Simulation summary

We ran DFT-r2SCAN on HfNb3O6 (hafnium niobium oxide) (R-3) and found that its calculated lowest direct bandgap including spin-orbit interaction is 1.49 eV. When P2TeO6F2 (P-3) is calculated with r2SCAN+rVV10, the calculated lowest direct bandgap including spin-orbit interaction is 3.88 eV. We ran r2SCAN+rVV10 on K2BiInI6 (potassium bismuth indium iodide) (R3) and found that its calculated lowest direct bandgap including spin-orbit interaction is 0.32 eV. In the lab, Cs3Sb2Br9 (P-3m1) shows an optical gap of 2.3 eV (powder). When Cs3Sb2Br9 (P-3m1) is calculated with r2SCAN+rVV10, the calculated lowest direct bandgap including spin-orbit interaction is 1.91 eV. When SnSe2 (CdI2 type, P-3m1) is measured, the smallest direct gap is 1.62 eV (single crystal, 300 K, forbidden direct transitions, optical absorption edge). When SnSe2 (tin selenide) (Fd-3m) is calculated with r2SCAN+rVV10, the calculated lowest direct bandgap including spin-orbit interaction is 0.63 eV. When Ge4TeSe3 (Pmn2_1) is calculated with r2SCAN+rVV10, the calculated lowest direct bandgap including spin-orbit interaction is 0.72 eV. We ran r2SCAN+rVV10 on Rb2PbTh2Te6 (rubidium lead thorium telluride) (C2/m) and found that its calculated lowest direct bandgap including spin-orbit interaction is 2.18 eV. When Hf3GeO8 (P-43m) is calculated with DFT-r2SCAN, the calculated lowest direct bandgap including spin-orbit interaction is 4.92 eV.